Computed values

Q: What does WC give for the Nb-Pt-Al compound Nb2PtAl3 (space group No. 65) (biaxial ε∥ = +2%, (001) plane)?
A: The DOS within ~0.2 eV of EF is 0.441 states/eV per atom.

Task: estimate the DFT (PBEsol) result for the Sc-Zr-W compound ScZrW4 (space group No. 216) (biaxial ε∥ = -1.5%, (111) plane).
Answer: V/N 17.7 Å3/atom

Q: What does DFT (PBEsol) give for the Ag-Al compound Ag5Al (space group No. 123) (uniaxial strain ε = -0.75% along [100])?
A: The DOS within ~0.2 eV of EF is 0.286 states/eV per atom, the strain energy is 0.241 meV atom⁻¹ and the uniaxial normal stress (compression negative) is -0.857 GPa.

Task: estimate the r2SCAN+D3(BJ) result for AuGaSe2 (space group I-42m).
Answer: formation energy from the elements -0.38 eV atom⁻¹

Q: What does GW (G0W0@PBE) give for In5Ga2P5As2 (space group R3m)?
A: The computed band gap Eg is 0.85 eV.

Q: What does r2SCAN+rVV10 give for lead cadmium tin selenide (PbCdSn2Se4) (space group No. 12) (biaxial ε∥ = -1.5%, (010) plane)?
A: The strain energy is 3.545 meV atom⁻¹ and the mean in-plane stress σ∥ (positive = tensile) is -1.467 GPa.

Q: What does DFT (PBEsol) give for HfZr3O8 (space group I-42m)?
A: The directionally averaged lattice thermal conductivity κL at 300 K is 3.930 W m⁻¹ K⁻¹, the phonon thermal conductivity κph in the plane normal to c at 300 K is 4.229 W m⁻¹ K⁻¹, the lattice contribution to the c-axis thermal conductivity at 300 K is 3.331 W m⁻¹ K⁻¹ and the mean phonon thermal conductivity κph at 300 K, excluding phonon-isotope scattering is 3.937 W m⁻¹ K⁻¹.

Q: What does HISS give for the Ti-Cd-Cu compound Ti6Cd2Cu (space group No. 69)?
A: The computed band gap Eg is 0.00 eV.

Q: What does BEEF-vdW give for magnesium hafnium nitride (MgHf3N4) (space group No. 221)?
A: The bulk modulus B0 is 244 GPa.

Q: What does DFT-LDA give for BiSeBr (space group P63mc) (+2.25% biaxial strain in the (0001) plane, other dimensions held)?
A: The lowest optical-branch frequency at the BZ center (negative for an imaginary mode) is 19.19 cm^-1.

Q: What does rVV10 give for Ti2Mo2Se5Te3 (space group P3m1) (+1% biaxial strain in the (0001) plane) (remark: without LO-TO splitting)?
A: The highest-frequency Γ mode without LO–TO splitting is 305 cm^-1.

Q: What does r2SCAN meta-GGA give for the Mo-Ti-Al compound MoTiAl2 (space group No. 123)?
A: The calculated density is 5.338 g/cc, the average nearest-neighbour interatomic distance is 2.709 Å, the a is 3.831 Å, the lattice parameter c is 4.191 Å and the average distance from the Ti site to its 12 nearest neighbors is 2.796 Å.

Task: estimate the MS-B86bl result for Sr2PBr (space group No. 141).
Answer: computed band gap Eg 1.77 eV

Q: What does DFT (PBEsol) give for Ga6NPSb4 (space group Pmm2)?
A: The formation energy from the elements is -0.08 eV atom⁻¹.

Q: What does HSE06 hybrid DFT give for PbSi3CGe3 (space group No. 25) (biaxial ε∥ = +1.2%, (100) plane) (remark: doubtful)?
A: The computed band gap Eg is 0.25 eV.

In experiments on NaMnCl3 (R-3), the volume is 23.36 Å³/atom (diffraction).
Task: estimate the HSE06 hybrid DFT result for ilmenite-type NaMnCl3.
Answer: V/N 23.8 Å3/atom

Task: estimate the OFR2 result for SrCaZnAs2 (space group Cmc21) (+1.6% biaxial strain in the (100) plane, other dimensions held).
Answer: computed direct band gap 0.817 eV

Q: What does PET-MAD-S 1.6 (machine-learned potential) give for the Y-Pt-Cu compound Y2PtCu (space group No. 123)?
A: The modulus of rigidity (Hill average) is 34.29 GPa, the aggregate Young's modulus Y (VRH) is 90.85 GPa, the single-crystal elastic constant C11 is 129.4 GPa, the single-crystal elastic constant C12 is 62.57 GPa, the single-crystal elastic constant C13 is 64.54 GPa and the single-crystal elastic constant C33 is 135.9 GPa.

Q: What does HSE06 hybrid DFT give for rubidium lithium magnesium oxide (RbLiMg3O4) (space group No. 8)?
A: The V/N is 12.7 Å3/atom.

Q: What does DFT (PBEsol) give for GePtS2Se2 (space group No. 44) (remark: without LO-TO splitting)?
A: The highest-frequency Γ mode without LO–TO splitting is 335 cm^-1.

Experiment gives unstrained In2O3 (R-3c) a volume of 12.61 Å³/atom (diffraction).
Q: What does r2SCAN+D3(BJ)+SOC give for corundum-type In2O3 (space group No. 167) (biaxial ε∥ = +1.5%, (11-20) plane)?
A: The V/N is 12.8 Å3/atom.

Q: What does r2SCAN meta-GGA give for Ba2CN2BrI (space group Cm)?
A: The a is 10.40 Å, the cell parameter along the b axis is 4.714 Å, the lattice parameter c is 8.408 Å, the calculated density is 4.220 g/cc, the average nearest-neighbour interatomic distance is 2.293 Å and the ∠(a, c) of the conventional cell is 95.42 deg.

Q: What does PET-OMAD-S (machine-learned potential) give for ordered InP0.2As0.8 (space group No. 82)?
A: The modulus of rigidity (Hill average) is 26.48 GPa, the aggregate Young's modulus Y (VRH) is 68.52 GPa, the single-crystal elastic constant C11 is 84.23 GPa, the single-crystal elastic constant C12 is 37.39 GPa, the single-crystal elastic constant C13 is 44.15 GPa and the single-crystal elastic constant C33 is 78.02 GPa.

Q: What does mBJ give for lithium silver aluminum sulfide (LiAgAl2S4) (space group No. 82)?
A: The hole effective mass (harmonic mean over directions) is 2.037 m₀.